At the PBE+D3 level, trigonal Te (+1% uniaxial strain along [1-100]) shows a wavenumber of the lowest-lying optical phonon at the Brillouin zone centre (negative if imaginary) of 88.23 cm-1. According to DFT (PBE), Cu₂Al₃ (space group P-3m1) (+0.8% biaxial strain in the (0001) plane) (remark: without LO-TO splitting) has an ω_max(Γ) of 341 cm-1. According to DFT (PBEsol), IrCo2NiCu4 (space group P4/mmm) has a DOS within ~0.2 eV of EF of 1.002 states/eV per atom, a DOS spin polarization near EF of -57.28 % and a highest spin moment of any atom of 1.612 μ_B. According to DFT (PBEsol), PdNi3Si4 (space group Pm) (+1.2% uniaxial strain along [001]) has a V/N of 12.6 Å³/atom. According to r2SCAN meta-GGA, SrEu (space group Cmmm) (+3% shear strain between [010] and [001]) has a magnetization M of 0.00 μB/atom. At the PET-OMat-S (machine-learned potential) level, In₃GaP₄ (space group R3m) shows a V/N of 25.0 Å³/atom. According to MACE-MPA-0 (machine-learned potential), CdSiO₃ (space group C2/m) (-3% biaxial strain in the (100) plane) has a V/N of 12.3 Å³/atom. In experiments on unstrained CdSiO3 (P21/c), the volume is 12.62 Å³/atom (293 K, diffraction). At the SevenNet-l3i5 (machine-learned potential) level, ScAlTa₂O₈ (space group P2) shows a wavenumber of the lowest-lying optical phonon at the Brillouin zone centre (negative if imaginary) of 100.7 cm-1. According to DFT (PBEsol), Na₂Mg₂CS (space group P4mm) (+1.5% biaxial strain in the (001) plane, other dimensions held) has a calculated band-gap energy of 0.52 eV. At the DFT (PBEsol) level, CdHgTe₂ (space group P-4m2) (+2% biaxial strain in the (100) plane) shows a V/N of 35.2 Å³/atom. According to DFT (PBE), Hf₂ZrNb₂N₅ (space group R-3m) (+1% biaxial strain in the (0001) plane) has a DOS within ~0.2 eV of EF of 0.401 states/eV per atom and a mean biaxial stress (tension positive) of 3.951 GPa. At the LDA (VWN) level, α-LiAlO₂ (at 3 GPa) shows a harmonic mean of the directional hole effective masses of 1.745 m₀. According to r2SCAN+D3(BJ), ScIn₂GaO₆ (space group R3) has a wavenumber of the lowest-lying optical phonon at the Brillouin zone centre (negative if imaginary) of 141.5 cm-1. According to DFT (PBE), YNi₄B (space group P6/mmm) has a V/N of 12.4 Å³/atom. At the GW (G0W0@LDA) level, cubic perovskite SrTiO₃ (+3% biaxial strain in the (001) plane, other dimensions held) shows a calculated band-gap energy of 3.13 eV. Measurements on unstrained SrTiO3 (perovskite, Pm-3m) find a band gap of 3.3 eV. At the r2SCAN meta-GGA level, Zn₃SSe₂ (space group Cmc2₁) (-1.5% biaxial strain in the (100) plane) shows an electron effective mass m* of 0.15 m₀. At the PET-OMAD-S (machine-learned potential) level, Ti₄CdAlC₂ (space group P-6m2) (-0.8% biaxial strain in the (10-10) plane) shows a V/N of 13.9 Å³/atom. At the SevenNet-l3i5 (machine-learned potential) level, Zr₃GeO₈ (space group Pmmm) shows a V/N of 10.9 Å³/atom. Measurements on Zr3GeO8 (I-42m) find a volume of 10.91 Å³/atom (diffraction). According to PBE+D3, Ga₈Se₇S (space group P3m1) (-2.4% biaxial strain in the (0001) plane) has an electron effective mass m* of 0.51 m₀. According to DFT (PBE), WMoO6 (space group Pmm2) (+3% uniaxial strain along [100]) has a V/N of 14.6 Å³/atom. At the MACE-MPA-0+D3(BJ) (machine-learned potential) level, Li₉P₂N (space group R-3m) shows a V/N of 15.8 Å³/atom. At the SevenNet-l3i5 (machine-learned potential) level, KMnS2 (space group C2/c) shows a V/N of 23.9 Å³/atom. According to revPBE, SrVO₂Se (space group P4/mmm) has a calculated band-gap energy of 0.00 eV. According to rev-vdW-DF2, Ge₂BiSbTe₅ (space group R3m) (+0.8% biaxial strain in the (0001) plane) has a lattice constant a of 4.294 Å, a c of 53.26 Å, a crystallographic density Dx of 6.527 g cm⁻³, an average nearest-neighbor distance ⟨dNN⟩ of 2.981 Å, a minimum distance from Bi to its nearest neighbors of 3.090 Å and a longest Bi bond length in the first coordination shell of 3.214 Å. According to DFT (PBEsol), In₃GaO₆ (space group R3) has an electron effective mass m* of 0.16 m₀. According to DFT-LDA, Cd₄SeTe₃ (space group Pmm2) (-4.5% biaxial strain in the (100) plane) has a calculated minimum direct band gap of 0.209 eV. At the DFT (PBEsol) level, IrPt3Si4 (space group Pm) (-3% uniaxial strain along [001]) shows a V/N of 14.5 Å³/atom. At the DFT-LDA level, WMo₃Se₃Te₅ (space group P3m1) (+1.12% shear strain between [1-100] and [0001]) (remark: doubtful) shows a harmonic mean of the directional hole effective masses of 2.370 m₀. At the DFT (PBE) level, rhombohedral BaTiO₃ shows a V/N of 13.5 Å³/atom. When it is measured, the volume is 12.84 Å³/atom (diffraction). At the PBE+D3(BJ) level, hexagonal La₂O₃ (+1.5% biaxial strain in the (0001) plane) shows a V/N of 16.7 Å³/atom. Measurements on unstrained La2O3 (Ia-3) find a volume of 18.62 Å³/atom (diffraction). At the PET-OMat-S (machine-learned potential) level, BaGa₂B₂ (space group I4/mmm) shows a bulk elastic modulus of 62 GPa. According to DFT (PBEsol), SiGe (space group P-3m1) (-1.5% uniaxial strain along [0001]) (remark: without LO-TO splitting) has an ω_max(Γ) of 486 cm-1. In experiments on Si0.5Ge0.5 (diamond-type random alloy, Fd-3m), the highest zone-centre phonon is 490 cm⁻¹ (film, 300 K, Raman scattering).